Computed values

Within r²SCAN, calcite-type ferric borate (remark: not the ground state) is found to have an atomic volume of 9.0 Å³ per atom. Experiment gives it a volume of 8.95 Å³/atom (diffraction). Within LDA, InSc$_2$BN$_4$ (I$\bar{4}$m2) is found to have a theoretical direct band gap of 0.595 eV. In$_4$NPAs$_2$ (R3m) (-3% uniaxial strain parallel to [0001]) was studied in PBE, where its unit-cell edge length a equals 4.170 Å, its lattice parameter c equals 39.66 Å, its theoretical density equals 5.454 g cm⁻³, its average nearest-neighbor distance equals 2.459 Å, its shortest bond length from N to its first coordination sphere equals 2.166 Å and its longest N–neighbour distance in the first coordination sphere equals 2.453 Å. Within AM05, L10 MgIn ((110) in-plane biaxial strain of -2%) (remark: doubtful) is found to have a total energy per atom referenced to zero strain of 6.082 meV per atom. Within PBE, HgTe (P3221) (+2% biaxial strain in the (0001) plane) is found to have an electron effective mass of 0.50 m_0. In the lab, unstrained HgTe (phase not stated) shows an electron mass of 0.03 m_e (weighted average over directions). Within PET-MAD-S 1.6 (machine-learned potential), LiAu (lithium auride) (P2/m) is found to have an atomic volume of 15.7 Å³ per atom. Within PBEsol, α-Ga$_4$GeO$_8$ is found to have a unit-cell edge length a of 12.24 Å, a lattice parameter b of 3.016 Å, a lattice parameter c of 9.413 Å, a theoretical density of 5.594 g cm⁻³, an average nearest-neighbor distance of 1.856 Å and a β angle of the conventional unit cell of 125.0 degrees. Experiment gives it a = 12.169, b = 3.005, c = 9.414 Å (diffraction, on the paper's own axes). Ba$_2$PCl (R$\bar{3}$m) (+4.5% axial strain along [1$\bar{1}$00] at fixed cross-section) was studied in HSE06@PBE, where its theoretical band-gap energy equals 1.72 eV. Within PBEsol, CuIn$_3$ (Pm$\bar{3}$m) is found to have a DOS within ~0.2 eV of E$_F$ of 0.448 states/eV per atom, an average Fermi velocity of 12.65 10⁵ m/s and an energy difference ΔE with respect to the C2/m phase of 91.12 meV per atom. Within PBE, Ni$_3$AgAl$_4$ (Cmmm) is found to have a theoretical band-gap energy of 0.00 eV. Zr$_3$Ti$_4$N$_7$ (Immm) ((100) in-plane biaxial strain of -3%) was studied in PBEsol, where its DOS within ~0.4 eV of E$_F$ equals 0.370 states/eV per atom. Ag$_6$ZnSn (Pmm2) was studied in r²SCAN, where its unit-cell edge length a equals 4.720 Å, its lattice parameter b equals 5.926 Å, its lattice parameter c equals 5.056 Å, its theoretical density equals 9.759 g cm⁻³, its average nearest-neighbor distance equals 2.874 Å and its shortest bond length from Ag to its first coordination sphere equals 2.850 Å. TaNb$_5$Bi$_6$ (Cm) was studied in r²SCAN, where its atomic volume equals 23.0 Å³ per atom. PtPdF$_8$ (C2) was studied in PET-MAD-S 1.6 (machine-learned potential), where its ΔE$_f$ equals -1.40 eV per atom. Al2PAs (P3m1) (+0.5% uniaxial strain along [11-20]) was studied in GFN1-xTB (tight binding), where its atomic volume equals 21.5 Å³ per atom. Within SCAN, CaCN$_2$ (calcium cyanamide) (R$\bar{3}$m) (-1.2% uniaxial strain parallel to [11$\bar{2}$0]) is found to have an atomic volume of 14.3 Å³ per atom. In experiments on unstrained CaCN2 (R-3m), the volume is 14.54 Å³/atom (diffraction). CsAu$_3$O$_2$ (P$\bar{3}$m1) ((10$\bar{1}$0) in-plane biaxial strain of -1.5%) was studied in PBE, where its lattice strain perpendicular to the (10$\bar{1}$0) planes equals 1.542 %. Within PBEsol, Ti2C (Fd-3m) (+1.6% biaxial strain in the (110) plane, other dimensions held) is found to have a theoretical band-gap energy of 0.00 eV. Mn$_3$GaN (manganese gallium nitride) (Pm$\bar{3}$m) was studied in LDA, where its magnetization M equals 0.51 μ_B/atom. PtTl$_4$ (Im$\bar{3}$m) (at a pressure of 2 GPa) was studied in LDA, where its DOS within ~0.2 eV of E$_F$ equals 0.524 states/eV per atom. Within rev-vdW-DF2, ordered NbSe$_{0.5}$Te$_{1.5}$ (P3m1) is found to have a ΔE$_f$ of -0.51 eV per atom. C$_3$Si (P$\bar{4}$m2) was studied in SevenNet-0 (machine-learned potential) (remark: doubtful: it relaxed to a cell whose proportions differ from the given one's by over 8%), where its atomic volume equals 7.9 Å³ per atom. Within RPBE, ordered MnSe$_{0.5}$Te$_{0.5}$ (C222) is found to have a magnetization M of 0.00 μ_B/atom. Within MACE-MPA-0 (machine-learned potential), Hf$_2$Zr$_2$C$_3$N (R3m) is found to have a softest optical mode frequency at q = 0 (negative if unstable) of 92.72 cm⁻¹.